Simulation summary

[r2SCAN ΔSCF with a full core hole] Si–O–Si(O) dimer capped with H2N (left) and OH (right) at −1% applied strain: 2p core-level shift (CLS) of the left silicon atom = 1.36 eV, Si 2p core-level shift of the right atom = 2.15 eV
[r2SCAN+rVV10] Hf8Hg5C7 (No. 166): density = 13.56 g/cm^3, energy above the convex hull of competing phases = 7 meV per atom, cohesive energy per atom = 6.38 eV/atom, DOS at E_F = 0.38 per eV per atom
[r²SCAN] ordered Ta0.5Nb0.5C (No. 141): atomic volume = 11.2 Å³/atom
[GGA-PBE] B2 PdCu: E_form = -0.12 eV/atom [measured: formation enthalpy = -25.3 kJ/mol]
[r2SCAN+rVV10] W2MoSe6 (No. 63): E_form = -0.66 eV/atom
[r²SCAN] Pb3O2Se (No. 12): E_form = -0.99 eV/atom
[r²SCAN] h-MgO (P63/mmc): calculated band gap = 4.09 eV [measured: MgO (rock-salt, Fm-3m): band gap = 7.8 eV (approximate)]
[G0W0@r2SCAN] HfP2S6 (No. 43): calculated QP gap at the G0W0 level = 3.68 eV
[HSE (33% exact exchange) defect energies in mass action] GaAs, doped with 10^20.7 cm⁻³ Zn, grown at 1000 °C with anion share 0.75: log10 of the p-type carrier density in 1/cm³ = 20.53, μ − μ_sat = 0.187 eV
[BEEF-vdW, with faces that a learned potential relaxed and DFT didn't] CsYCu2P2 (No. 164), face: (0 0 1): 5 nm particle formation energy from slabs optimized with a machine learning potential rather than DFT = -0.595 eV/atom
[PBE] Ru(0001) with a top layer of Pt3Ru (temp. 250 °C, pressure 100 Pa) (remark: counted from water less hydrogen): ΔE(O*) = 1.20 eV
[r²SCAN] CaZnOSe (No. 186): E_form = -2.01 eV/atom